{"formula": "trigonal MoNb5C3N3", "sg": "P3m1, no. 156", "xc": "GGA-PBEsol", "remark": "doubtful: it includes the strain energy of another functional's geometry", "formation energy [eV per atom]": -0.80}
{"formula": "MoReS2Se2", "sg": "R3m", "xc": "PBE+D3(BJ)", "lattice constant a [Å]": 3.187, "lattice constant c [Å]": 37.42, "density [g/cm³]": 7.631, "mean distance to the nearest neighbour [Å]": 2.439}
{"formula": "GeSnO2", "case": "nanosheet", "xc": "r2SCAN+rVV10", "remark": "doubtful", "electron affinity [eV]": 2.68}
{"formula": "tetragonal SnTaPb2O6", "sg": "P4/mmm, no. 123", "xc": "MACE-MPA-0 (machine-learned potential)", "shear modulus (Hill average) [GPa]": 50.36, "Young's modulus (Hill average) [GPa]": 125.1, "elastic constant C11 [GPa]": 124.9, "elastic constant C12 [GPa]": 47.08, "elastic constant C13 [GPa]": 47.08, "elastic constant C33 [GPa]": 213.2}
{"formula": "monoclinic W5Hf2N7", "sg": "C2/m, no. 12", "xc": "PET-OMAD-S (machine-learned potential)", "shear modulus (Hill average) [GPa]": 109.1, "Young's modulus (Hill average) [GPa]": 292.5}
{"formula": "wurtzite HgTe", "case": "under biaxial strain of +1.2% in the (11-20) plane", "xc": "GGA-PBE", "lowest optical phonon at the zone centre (negative if imaginary) [cm⁻¹]": 20.02}
{"formula": "trigonal Cr5Te8", "sg": "P-3m1, no. 164", "case": "2 GPa", "xc": "LDA", "theoretical band gap [eV]": 0.00}
{"formula": "cubic Ti2SrBaO6", "sg": "Fm-3m, no. 225", "case": "+3% biaxial (001) strain at constant perpendicular cell length", "xc": "LDA", "remark": "doubtful", "energy relative to the unstrained cell [meV/atom]": 27.95}
{"formula": "tetragonal BiSbO4", "sg": "P-4m2, no. 115", "xc": "SevenNet-0 (machine-learned potential)", "volume [Å³ per atom]": 13.3, "observed": "BiSbO4 (C2/c): volume = 12.86 Å³/atom (293 K, diffraction)"}
{"formula": "TiVO4", "sg": "I-4m2", "case": "+1% uniaxial strain along [001], other dimensions held", "xc": "PBE+U", "density of states within about 0.2 eV of the Fermi level [states/eV per atom]": 0.602, "spin polarisation near the Fermi level [%]": 100, "largest spin moment on one atom [μB]": 1.126}
{"formula": "rhombohedral Nb3TaN4", "sg": "R-3m, no. 166", "xc": "LDA", "formation energy [eV per atom]": -1.62}
{"formula": "tetragonal NbTaK2O6", "sg": "P4/mmm, no. 123", "xc": "GGA-PBE", "remark": "doubtful", "hole mass (harmonic mean over directions) [m_e]": 1.509}